DFT results

crystal & space group & system & functional & remark & ω$_{max}$(Γ) [1/cm] & experimental value \\
\hline
AgTl5 & I4/mcm & - & HSE06 & without LO-TO splitting & 93 & - \\
SiSn & P6$_{3}$mc & - & LDA & without LO-TO splitting & 349 & - \\
PtPd2Cu & P4/mmm & - & EAM (force field) & without LO-TO splitting & 224 & - \\
SnNiRhCeSb & P4/nmm & - & PET-OMat-S (machine-learned potential) & without LO-TO splitting & 261 & - \\
GaYIn & P$\bar{6}$2m & - & PET-MAD-S 1.6 (machine-learned potential) & without LO-TO splitting & 170 & - \\
Ti$_{2}$RuBi$_{3}$O$_{9}$ & C2/m & - & PET-OMat-S (machine-learned potential) & without LO-TO splitting & 646 & - \\
Cu$_{3}$Zr$_{4}$ & I4/mmm & - & PET-OMAD-S (machine-learned potential) & without LO-TO splitting & 219 & - \\
Pd$_{2}$Fe$_{5}$Cr & I4/mmm & - & PBEsol & doubtful; without LO-TO splitting & 278 & - \\
ZnSiO3 & R3c & - & vdW-DF & without LO-TO splitting & 782 & - \\
Sn$_{4}$C$_{5}$ & C2/m & - & PBEsol & without LO-TO splitting & 653 & - \\
Al$_{3}$Cu$_{2}$Rh & P$\bar{3}$m1 & - & BEEF-vdW & without LO-TO splitting & 301 & - \\
CO2 & P42/mnm & at 6 GPa & LDA & without LO-TO splitting & 2376 & CO2 (alpha-CO2 (cubic), Pa-3): highest zone-centre phonon = 2344 cm⁻¹ (film, 65 K, infrared transmission spectroscopy) \\